At the rVV10 level, a tellurium substitutional on selenium (site 3 of 3) in W₂Nb₂S₅Se₃ in P1 (1 in 6) shows a near-Fermi-level density of states (DOS, window half-width ≈ 0.4 eV) of 0.419 states/eV per atom.
According to optPBE-vdW, a (100) surface slab of PdLaSb₂ (about 9 Å thick) has a near-Fermi-level density of states (DOS, window half-width ≈ 0.2 eV) of 0.714 states/eV per atom.
At the SOGGA11 level, a chlorine substitutional on bromine in BeCsBr₃ in R3m (1 in 27) (remark: doubtful: it includes the strain energy of another functional's geometry) shows a substitutional energy of -0.43 eV.
At the LDA level, the (010) surface of SrZn2F6 in C2/m (6.0 Å film) shows a surface energy of 0.70 J/m².
At the r2SCAN level, the (100) surface of AgPSe in Pnma (12.3 Å film) shows a surface energy of 0.22 J/m².
According to PBEsol, In2Al3Sb5 in I-4m2 has a transverse elastic wave velocity in the polycrystal of 2.277 km/s and a θD from elastic constants of 239.9 K.
At the r2SCAN+D3(BJ)-ATM level, a hafnium substitutional on niobium (14-fold site) in Mo₃W₂Nb₄ in P3̄m1 (1 in 16) shows a substitutional energy of 0.32 eV.
At the PBEsol level, the (110) surface of HfCs₂Cl₄Br₂ in C2/m (12.7 Å film) shows a calculated VBM–CBM gap of 3.71 eV.
According to BLYP, neutral antisite tellurium on the zinc sublattice in ZnK₂Te₂ in C2/c (30-atom cell) has a calculated largest energy gap near the Fermi level of 1.014 eV and a calculated HOMO-LUMO gap of 1.014 eV. Measurements on undoped ZnK2Te2 (Ibam) find a band gap of 3.0 eV (powder, optical).
According to optPBE-vdW, the (001) surface of MnCu₄Se₄ in I4̄2m (22.2 Å film) has a total magnetic moment per atom of 0.33 μ_B/atom.
According to r2SCAN, the (100) surface of AlPdBaSi₂ in I4̄m2 (8.6 Å film) has a surface energy of 0.91 J/m².
At the PET-OMat-S (machine-learned potential) level, Cu₃Ag₅ in R3̄m shows an elastic modulus C44 of 24.80 GPa, a highest Gamma-point phonon wavenumber of the calculated cell of 216.7 cm⁻¹, a Hill-averaged Poisson ratio of 0.383, a longitudinal wave speed cL in a polycrystal of 3.813 km/s, a transverse elastic wave velocity in the polycrystal of 1.660 km/s and a θD from elastic constants of 222.8 K.
According to AM05, a palladium substitutional on sodium in Pb₂AlNaO₆ in R3 (1 in 4) (remark: doubtful: the moment doesn't fit the electron count, so bands are partly filled on this k-mesh) has a calculated largest energy gap near the Fermi level of 0.215 eV and a calculated HOMO-LUMO gap of 0.000 eV.
According to r2SCAN+D3(BJ)-ATM, yttrium monoaluminate in Pmc2₁ has a CBM effective mass of 0.87 m_0.
According to r2SCAN, the (10-10) surface of Cs2BiF6 in P-3m1 (11.2 Å film) (remark: doubtful: the average over energy may be far from the value at the Fermi level itself, and can even change the other way) has a near-Fermi-level density of states (DOS, window half-width ≈ 0.2 eV) of 0.561 states/eV per atom.
At the r2SCAN level, BiHfMg in P4/nmm shows a near-Fermi-level density of states (DOS, window half-width ≈ 0.2 eV) of 0.308 states/eV per atom.